Compound	Space group	Case	Method	Remark	Result	experiment
BaMn2Sb2	I4/mmm	-	optB88-vdW	-	lattice constant a 4.355 Å; lattice constant c 14.136 Å	a = 4.39, c = 14.28 Å (single crystal, 6 K, single-crystal neutron diffraction)
β-K2SO4-type thallous selenate	-	-	rVV10	-	volume 18.9 Å³/atom	volume = 18.84 Å³/atom (291 K, diffraction)
layered monoclinic germanium disulphide	-	at the r2SCAN+rVV10 geometry	DD-r2SCANH with spin-orbit coupling	-	computed band gap 4.19 eV	GeS2 (amorphous): optical gap = 3.07 eV
tistarite (dititanium trioxide)	-	-	HSEsol	-	Debye temperature 696 K	Debye temperature = 674 K (corundum, calorimetric)
orthorhombic CuGeO3	Pmma	-	r2SCAN	-	spin moment of Cu 0.69 μB	-
B1 calcium monosulfide	-	-	optB86b-vdW	without LO-TO splitting	top optical phonon 232 cm-1	highest zone-centre phonon = 229 cm⁻¹ (single crystal, infrared reflection)
c-trizirconium tetranitride	-	-	HSE06	-	computed least direct gap 1.56 eV	band gap = 1.6 eV (cubic (c-Zr3N4))
trigonal dilithium hexafluorozirconate	-	-	HSE06+D3	-	lattice constant a 4.921 Å; lattice constant c 4.625 Å	a = 4.97, c = 4.66 Å